First-principles data

When infinite-layer CaCuO2 (uniaxial strain ε = -1.5% along [110]) is calculated with DFT-LDA, the mean density of states in a window of roughly ±0.2 eV centred on E_F is 0.169 states/eV per atom, the mean magnitude of the group velocity on the Fermi surface is 6.828 10⁵ m/s, the strain energy per atom is 2.769 meV/atom and the σ_uniaxial (tensile > 0) is -5.172 GPa.
When MgNiTh2N4 (space group Pmm2) (+3% shear strain between [001] and [100]) is calculated with mTASK, the mean density of states in a window of roughly ±0.2 eV centred on E_F is 0.149 states/eV per atom.
We ran r2SCAN-L on OsO2 (space group P42/mnm) (+1.8% shear strain between [110] and [001]) and found that its mean density of states in a window of roughly ±0.2 eV centred on E_F is 0.456 states/eV per atom, its strain energy per atom is 1.147 meV/atom and its shearing stress (τ) is 1.872 GPa.
When AuNi (space group Pm-3m) is calculated with r2SCAN+rVV10, the mean density of states in a window of roughly ±0.2 eV centred on E_F is 1.205 states/eV per atom and the mean magnitude of the group velocity on the Fermi surface is 2.869 10⁵ m/s.
We ran DFT-LDA on Mo3AlNi2 (space group P3m1) and found that its mean density of states in a window of roughly ±0.2 eV centred on E_F is 0.970 states/eV per atom.
We ran GGA-PBEsol on TaHfW3 (space group I4mm) (on the lattice of TaNbW3) and found that its mean density of states in a window of roughly ±0.2 eV centred on E_F is 0.783 states/eV per atom, its directionally averaged bare plasma frequency is 6.973 eV, its free-carrier plasma energy in the ab plane is 7.477 eV, its mean ρ_0 × λ over crystal directions is 6.863 10⁻¹⁶ Ω m², its ρλ figure of merit for basal-plane transport is 5.872 10⁻¹⁶ Ω m² and its c-axis resistivity scaling figure of merit (ρ_0λ) is 10.36 10⁻¹⁶ Ω m².
We ran DFT-LDA on Zr2NiGe (space group P2_1/m) and found that its mean density of states in a window of roughly ±0.2 eV centred on E_F is 0.973 states/eV per atom.
When CuAl2-type Zr2Ni (uniaxial strain ε = +1.5% along [110]) is calculated with v2-sregTM, the mean density of states in a window of roughly ±0.2 eV centred on E_F is 1.030 states/eV per atom.
We ran vdW-DF-cx on Ga3NPAs (space group P3m1) and found that its mean density of states in a window of roughly ±0.2 eV centred on E_F is 0.085 states/eV per atom.
We ran rSCAN on Hf2NbSi (space group P4/mmm) (on the lattice of Hf2NbGa) and found that its mean density of states in a window of roughly ±0.2 eV centred on E_F is 0.739 states/eV per atom and its mean magnitude of the group velocity on the Fermi surface is 3.565 10⁵ m/s.
We ran GGA-PBEsol on Y2CuO2 (space group I4/mmm) and found that its mean density of states in a window of roughly ±0.2 eV centred on E_F is 0.224 states/eV per atom, its arithmetic mean of the Voigt and Reuss shear moduli is 29.03 GPa, its isotropic Young's modulus in the Voigt–Reuss–Hill (VRH) scheme is 77.84 GPa, its stiffness matrix element C11 is 148.2 GPa, its stiffness matrix element C12 is 70.78 GPa and its stiffness matrix element C13 is 42.51 GPa.
We ran GGA-PBEsol on NiAgTe (space group F-43m) (in the unit cell of NiCuTe) and found that its mean density of states in a window of roughly ±0.2 eV centred on E_F is 0.459 states/eV per atom, its mean magnitude of the group velocity on the Fermi surface is 6.765 10⁵ m/s, its largest atomic spin magnetic moment is 0.000 μ_B, its directionally averaged bare plasma frequency is 5.958 eV and its mean ρ_0 × λ over crystal directions is 9.807 10⁻¹⁶ Ω m².
We ran r²SCAN on Cu2SnTe3 (space group Imm2) (at 3 GPa) and found that its mean density of states in a window of roughly ±0.2 eV centred on E_F is 0.074 states/eV per atom.
We ran LDA (VWN) on W3NbC2N2 (space group Pmm2) and found that its mean density of states in a window of roughly ±0.2 eV centred on E_F is 0.259 states/eV per atom.
When Ca2P (space group Pnnm) is calculated with HSE12s, the mean density of states in a window of roughly ±0.2 eV centred on E_F is 0.716 states/eV per atom.
We ran r²SCAN on Sc5Au (space group C2/m) and found that its mean density of states in a window of roughly ±0.2 eV centred on E_F is 1.284 states/eV per atom.
When ordered InP0.75As0.25 (space group R-3m) is calculated with r²SCAN, the mean density of states in a window of roughly ±0.2 eV centred on E_F is 0.475 states/eV per atom, the arithmetic mean of the Voigt and Reuss shear moduli is 38.48 GPa, the isotropic Young's modulus in the Voigt–Reuss–Hill (VRH) scheme is 99.63 GPa, the stiffness matrix element C11 is 130.6 GPa, the stiffness matrix element C12 is 53.99 GPa and the stiffness matrix element C13 is 58.85 GPa.
When ZrTaSeTe3 (space group P3m1) (+1% biaxial strain in the (0001) plane, other dimensions held) is calculated with HISS+SOC, the mean density of states in a window of roughly ±0.2 eV centred on E_F is 0.398 states/eV per atom.
We ran vdW-DF-C09 on MgYAu2Zn2 (space group P-3m1) and found that its mean density of states in a window of roughly ±0.2 eV centred on E_F is 0.452 states/eV per atom.
When In5N2PAs2 (space group R3m) is calculated with GGA-PBEsol, the mean density of states in a window of roughly ±0.2 eV centred on E_F is 0.121 states/eV per atom.
When AgCu4 (space group I4/m) is calculated with r²SCAN, the mean density of states in a window of roughly ±0.2 eV centred on E_F is 0.281 states/eV per atom.
We ran OFR2 on Pd2Au (space group I4/mmm) and found that its mean density of states in a window of roughly ±0.2 eV centred on E_F is 1.330 states/eV per atom and its mean magnitude of the group velocity on the Fermi surface is 3.035 10⁵ m/s.
Experiment gives unstrained Mn3Si (Fm-3m) an ordered moment of 0.19 μB (single crystal, for Mn, single-crystal neutron diffraction). We ran r²SCAN on trimanganese silicide (Mn3Si) (space group Pm-3n) (in the unit cell of Mo3Si) and found that its mean density of states in a window of roughly ±0.2 eV centred on E_F is 0.657 states/eV per atom, its spin polarisation near the Fermi level is -50.00 % and its largest atomic spin magnetic moment is 3.673 μ_B.
We ran TM on FeNi4 (space group I4/m) and found that its mean density of states in a window of roughly ±0.2 eV centred on E_F is 1.176 states/eV per atom, its spin polarisation near the Fermi level is -73.20 % and its largest atomic spin magnetic moment is 2.800 μ_B.
We ran GGA-PBEsol on TaNb2W2Ru (space group Cmmm) and found that its mean density of states in a window of roughly ±0.2 eV centred on E_F is 0.809 states/eV per atom, its arithmetic mean of the Voigt and Reuss shear moduli is 87.37 GPa, its isotropic Young's modulus in the Voigt–Reuss–Hill (VRH) scheme is 235.2 GPa, its directionally averaged bare plasma frequency is 5.647 eV, its mean ρ_0 × λ over crystal directions is 8.995 10⁻¹⁶ Ω m² and its ν_H is 0.346.
We ran GGA-PBEsol on Zr3P4 (space group R-3m) and found that its mean density of states in a window of roughly ±0.2 eV centred on E_F is 0.462 states/eV per atom.
When MnPb4 (space group Im-3m) is calculated with GGA-PBEsol, the mean density of states in a window of roughly ±0.2 eV centred on E_F is 0.584 states/eV per atom, the spin polarisation near the Fermi level is -2.43 %, the arithmetic mean of the Voigt and Reuss shear moduli is 17.15 GPa, the isotropic Young's modulus in the Voigt–Reuss–Hill (VRH) scheme is 45.84 GPa, the stiffness matrix element C11 is 82.84 GPa and the stiffness matrix element C12 is 28.75 GPa.
We ran HSEsol on Ti2Ni3 (space group C2/m) (remark: doubtful: it relaxed to a cell whose proportions differ from the given one's by over 8%) and found that its mean density of states in a window of roughly ±0.2 eV centred on E_F is 0.412 states/eV per atom.
We ran optB86b-vdW on AuCu5Sn2 (space group Amm2) (remark: doubtful) and found that its mean density of states in a window of roughly ±0.2 eV centred on E_F is 0.273 states/eV per atom.
We ran SOGGA11 on ordered W0.5Mo0.5Ge0.5Si1.5 (space group Cm) and found that its mean density of states in a window of roughly ±0.2 eV centred on E_F is 0.095 states/eV per atom.
We ran GGA-PBEsol on Ta5Ru (space group C2/m) (uniaxial strain ε = -1.5% along [010]) and found that its mean density of states in a window of roughly ±0.2 eV centred on E_F is 0.691 states/eV per atom, its strain energy per atom is 2.701 meV/atom and its σ_uniaxial (tensile > 0) is -3.321 GPa.
We ran r²SCAN on W4VN5 (space group P-6m2) and found that its mean density of states in a window of roughly ±0.2 eV centred on E_F is 0.443 states/eV per atom.